## Ti₂NbIn in P4/mmm
SOGGA11 results
remark: without LO-TO splitting
highest phonon wavenumber at q = 0 (without LO–TO splitting): 241 cm⁻¹

## MgZnHg₄Se₄Te₂ in Cm, P = 4 GPa
PET-MAD-S 1.6 (machine-learned potential) results
remark: without LO-TO splitting
highest phonon wavenumber at q = 0 (without LO–TO splitting): 306 cm⁻¹

## Mn₂IrIn in F4̄3m
DFT (r2SCAN) results
remark: not the ground state; without LO-TO splitting
highest phonon wavenumber at q = 0 (without LO–TO splitting): 229 cm⁻¹

## vanadium diphosphide in C2/m
PET-OMAD-S (machine-learned potential) results
remark: without LO-TO splitting
highest phonon wavenumber at q = 0 (without LO–TO splitting): 447 cm⁻¹

## HfSH₂ in Pmn2₁, lattice parameters set to HfSeH₂ values
hybrid DFT (HSE06) results
remark: without LO-TO splitting
highest phonon wavenumber at q = 0 (without LO–TO splitting): 1440 cm⁻¹

## InAl4As4Sb in I-4m2
DFT (PBEsol) results
remark: without LO-TO splitting
highest phonon wavenumber at q = 0 (without LO–TO splitting): 364 cm⁻¹

## Pb₃ZnSTe₂Se in Pm, +2.4% strain along the [001] axis, no transverse cell relaxation
DFT (PBEsol) results
remark: without LO-TO splitting
highest phonon wavenumber at q = 0 (without LO–TO splitting): 205 cm⁻¹

## Au4In7Sb in P-43m
DFT (PBEsol) results
remark: without LO-TO splitting
highest phonon wavenumber at q = 0 (without LO–TO splitting): 147 cm⁻¹

## Cd₃HgTe₄ in P4̄3m
Stillinger-Weber (force field) results
remark: without LO-TO splitting
highest phonon wavenumber at q = 0 (without LO–TO splitting): 199 cm⁻¹

## ScNb₂Mn₃ in P4/mmm, P = 4 GPa
DFT (r2SCAN) results
remark: doubtful: the cells may be in different spin or electronic states, so their differences needn't come from the stated change; without LO-TO splitting
highest phonon wavenumber at q = 0 (without LO–TO splitting): 231 cm⁻¹

## Cu2GeS2Se in Imm2, +0.5% biaxial strain in the (001) plane
DFT (r2SCAN) results
remark: without LO-TO splitting
highest phonon wavenumber at q = 0 (without LO–TO splitting): 382 cm⁻¹

## GaAlBP₃ in P3m1
PET-MAD-S 1.6 (machine-learned potential) results
remark: without LO-TO splitting
highest phonon wavenumber at q = 0 (without LO–TO splitting): 708 cm⁻¹

## β-tungsten silicide
PET-OMAD-S (machine-learned potential) results
remark: without LO-TO splitting
highest phonon wavenumber at q = 0 (without LO–TO splitting): 409 cm⁻¹
experimental value: WSi2 (I4/mmm): highest zone-centre phonon = 450 cm⁻¹ (film, Raman scattering)

## Ga₃PAsSb in C222
DFT (r2SCAN) results
remark: without LO-TO splitting
highest phonon wavenumber at q = 0 (without LO–TO splitting): 341 cm⁻¹

## MgCd₃Te₄ in Pmm2, shear strain of +3.6% between the [001] and [010] directions
hybrid DFT (HSE06) results
remark: without LO-TO splitting
highest phonon wavenumber at q = 0 (without LO–TO splitting): 251 cm⁻¹

## fluorite-type nickel disilicide, -2.25% equibiaxial strain in (110)
CHGNet 0.3.0 (machine-learned potential) results
remark: without LO-TO splitting
highest phonon wavenumber at q = 0 (without LO–TO splitting): 258 cm⁻¹

## Mo₆B₃C in Amm2, -1.5% equibiaxial strain in (001)
DFT (r2SCAN) results
remark: without LO-TO splitting
highest phonon wavenumber at q = 0 (without LO–TO splitting): 584 cm⁻¹

## LaPt2Zn3 in P6/mmm
hybrid DFT (HSE06) results
remark: without LO-TO splitting
highest phonon wavenumber at q = 0 (without LO–TO splitting): 226 cm⁻¹

## CdGe₄Te₅ in I4/mmm, lattice parameters set to CdSn₄Te₅ values
DFT (PBEsol) results
remark: without LO-TO splitting
highest phonon wavenumber at q = 0 (without LO–TO splitting): 135 cm⁻¹

## KTl2TaO4 in Cm, -1.5% biaxial strain in the (001) plane, other dimensions held
DFT (PBEsol) results
remark: without LO-TO splitting
highest phonon wavenumber at q = 0 (without LO–TO splitting): 839 cm⁻¹

## MnCuGa in P6₃/mmc, +1.6% equibiaxial strain in (112̄0)
DFT (PBEsol) results
remark: without LO-TO splitting
highest phonon wavenumber at q = 0 (without LO–TO splitting): 268 cm⁻¹

## KSmSe₂ in R3̄m, P = 1 GPa
DFT (PBEsol) results
remark: without LO-TO splitting
highest phonon wavenumber at q = 0 (without LO–TO splitting): 164 cm⁻¹

## ScNiC2 in Amm2
SevenNet-l3i5 (machine-learned potential) results
remark: without LO-TO splitting
highest phonon wavenumber at q = 0 (without LO–TO splitting): 1357 cm⁻¹

## rutile germanium(IV) oxide in P4₂/mnm
SevenNet-l3i5+D3(BJ) (machine-learned potential) results
remark: without LO-TO splitting
highest phonon wavenumber at q = 0 (without LO–TO splitting): 813 cm⁻¹
experimental value: highest zone-centre phonon = 870 cm⁻¹ (rutile, B2g Raman)